Computed values

Q: What does DFT (r2SCAN) give for rhombohedral WHfC$_2$ (R$\bar{3}$m)?
A: The lattice constant a is 3.165 Å, the c lattice constant is 15.55 Å, the density is 14.26 g/cm^3 and the average nearest-neighbor distance is 2.223 Å.

Q: What does PET-MAD-S 1.6 (machine-learned potential) give for A15 IrTi$_3$?
A: The volume per atom is 15.7 Å³/atom.
When IrTi3 (Pm-3n) is measured, the volume is 15.64 Å³/atom (diffraction).

Task: estimate the MEAM (force field) result for MnFeNi6 (P4/mmm) (+0.5% biaxial strain in the (001) plane).
Answer: strain energy E$_s$ 0.424 meV per atom and average in-plane stress (σ$_{xx}$ + σ$_{yy}$)/2 (tensile > 0) 1.201 GPa

Q: What does rev-vdW-DF2 give for Pb4SSe3 (Pmm2) (remark: doubtful)?
A: The direction-averaged hole mass m$_h$ (harmonic mean) is 0.126 mₑ.